First-principles data

According to optB88-vdW, hexagonal NbWTe4 (space group P-6m2) has a density of states within about 0.2 eV of the Fermi level of 0.579 states/eV per atom.

According to PBE+D4, hexagonal GaBNP (space group P-6m2) (-2.4% biaxial strain in the (0001) plane) (remark: doubtful: the gap is so narrow that the bands may be crossed or inverted) has a calculated smallest direct gap of 0.356 eV.

At the WC level, trigonal Na2PdC2 (space group P-3m1) (+2.4% biaxial strain in the (0001) plane, other dimensions held) (remark: doubtful) shows a hole mass (harmonic mean over directions) of 0.748 m_e.

At the r²SCAN0 level, orthorhombic ordered Sn0.25Si0.25Ge0.5 (space group Pmm2) (-2% biaxial strain in the (010) plane) (remark: doubtful: the step to a band edge, which was taken from another method's bands, may not hold here) shows a calculated smallest direct gap of 1.264 eV.

At the LDA level, a two-dimensional crystal of NbW2S6 (+2.4% uniaxial strain along a shortest lattice vector, other dimensions held) shows a density of states within about 0.2 eV of the Fermi level of 0.305 states/eV per atom, an energy relative to the unstrained cell of 6.590 meV/atom and a uniaxial stress, positive in tension of 3.134 N/m.

At the MACE-MPA-0 (machine-learned potential) level, tetragonal YNbSe4 (space group P-4m2) (remark: doubtful) shows a lowest optical phonon at the zone centre (negative if imaginary) of -44.39 cm⁻¹.

At the GGA-PBEsol level, a two-dimensional crystal of HfS2 (+1.5% biaxial strain in its plane) shows an ionization potential of 6.4 eV.

According to WC, cubic La (space group Fm-3m) (at 8 GPa) has a density of states within about 0.2 eV of the Fermi level of 1.564 states/eV per atom and a mean Fermi velocity of 5.650 10⁵ m/s.

According to GGA-PBE, wurtzite ZnTe (space group P6_3mc) (-2% uniaxial strain along [0001]) (remark: without LO-TO splitting) has a highest zone-center phonon of 177 cm-1. When unstrained ZnTe (zinc blende, F-43m) is measured, the highest zone-centre phonon is 177 cm⁻¹ (single crystal, 300 K, off-resonance Raman).

At the GGA-PBEsol level, orthorhombic ordered Sn0.2Si0.3Ge0.5 (space group Imm2) (+3% uniaxial strain along [010]) shows a volume of 24 Å³/atom.

At the r²SCAN level, tetragonal ZrS (space group P4/nmm) (+1% biaxial strain in the (100) plane) shows a lattice constant c of 5.611 Å, a density of 5.631 g/cm³, a mean distance to the nearest neighbour of 2.621 Å, a shortest distance from Zr to its first shell of neighbours of 2.621 Å, a longest distance from Zr to its first shell of neighbours of 2.922 Å and a strain normal to the (100) plane of -1.024 %. Experiment gives unstrained ZrS (tetragonal, P4/nmm) a = 3.55, c = 6.31 Å.

At the GGA-PBE level, a two-dimensional crystal of ZrVS4 shows a mean distance to the nearest neighbour of 2.434 Å, a height between the outermost atoms of 2.969 Å, a lattice constant a of 3.474 Å, a lattice constant b of 6.028 Å and a mean distance from the Zr site to its 6 nearest neighbours of 2.543 Å.

At the LDA level, orthorhombic MgSnO2 (space group Imma) shows an electron effective mass of 0.28 m_e.

According to GGA-PBE, Cr2MnAs (space group I-4) has a largest spin moment on one atom of 2.240 μB.

At the GGA-PBE level, YTaO4 (space group P-4m2) (remark: without LO-TO splitting) shows a highest zone-center phonon of 641 cm-1. In experiments on YTaO4 (C2/c), the highest zone-centre phonon is 825 cm⁻¹ (powder, Raman at room temperature).

According to GGA-PBEsol, trigonal HfV2N3 (space group P-3m1) has a density of states within about 0.2 eV of the Fermi level of 0.699 states/eV per atom, a Drude plasma energy (mean over directions) of 5.327 eV, a Drude plasma energy (in the basal plane) of 5.329 eV, a Drude plasma energy (along c) of 5.323 eV, a resistivity times mean free path, ρλ (mean over directions) of 6.968 10⁻¹⁶ Ω m² and a resistivity times mean free path, ρλ (in the basal plane) of 6.835 10⁻¹⁶ Ω m².

According to GGA-PBEsol, tetragonal RhCuAl2 (space group P4/mmm) has a density of states within about 0.2 eV of the Fermi level of 0.290 states/eV per atom and a mean Fermi velocity of 7.405 10⁵ m/s.

At the GGA-PBEsol level, trigonal TiCrAlC (space group P3m1) (+1.5% uniaxial strain along [0001]) shows a volume of 12 Å³/atom.

At the GGA-PBEsol level, a sheet of TeMoO6 shows a density of states within about 0.2 eV of the Fermi level of 0.645 states/eV per atom.

At the GGA-PBEsol level, orthorhombic VNbO4 (space group Cmmm) (at 4 GPa) shows a volume of 11 Å³/atom.

According to rSCAN, ZrTi3Si3Ge (space group Pm) has a density of states within about 0.2 eV of the Fermi level of 0.362 states/eV per atom.

According to GGA-PBEsol, tetragonal ordered In0.5Sc0.5N (space group I-42d) has a calculated smallest direct gap of 2.318 eV.

At the MACE-MPA-0 (machine-learned potential) level, Ba2HfPbO6 (space group P4/mmm) (remark: without LO-TO splitting) shows a highest zone-center phonon of 645 cm-1.

According to GGA-PBEsol, hexagonal NiCuAl2 (space group P-6m2) has a density of states within about 0.2 eV of the Fermi level of 0.389 states/eV per atom.

At the GGA-PBEsol level, hexagonal ordered Ge1.5Si1.5N4 (space group P-6) shows a volume of 11 Å³/atom.

At the r²SCAN level, tetragonal TiVO4 (space group I-4m2) (started as I-4m2) (remark: doubtful: it includes the strain energy of another functional's geometry) shows a formation energy of -2.9 eV/atom.

At the SevenNet-l3i5 (machine-learned potential) level, Fe2NiPtB4 (space group Pm) shows a volume of 9 Å³/atom.

At the vdW-DF-C09 level, monoclinic BaMnAsCl (space group Cm) (+2.4% biaxial strain in the (001) plane) shows a magnetic moment of 0.0 μB/atom.

At the GGA-PBEsol level, trigonal Ge2SiC3 (space group P3m1) shows a formation energy of 0.3 eV/atom.

At the AM05 level, hexagonal-diamond Ge (+0.8% uniaxial strain along [11-20]) shows an energy relative to the unstrained cell of 0.558 meV/atom and a uniaxial stress, positive in tension of 0.907 GPa.

At the MACE-MPA-0 (machine-learned potential) level, PbTiS4 (space group Cmmm) shows a volume of 23 Å³/atom.

According to GGA-PBE, hexagonal RuAl (space group P-6m2) has a density of states within about 0.2 eV of the Fermi level of 0.543 states/eV per atom and a mean Fermi velocity of 6.118 10⁵ m/s.